First-principles data

Compound  Symmetry  Case  measured  Functional  Volume [Å³/atom]
rutile tin dioxide  -  biaxially strained by +1.5% in the (100) plane  unstrained SnO2 (P42/mnm): volume = 11.92 Å³/atom (diffraction)  PET-MAD-S 1.6 (machine-learned potential)  12.2
YNiC2  Amm2  -  -  DFT-PBEsol  11.8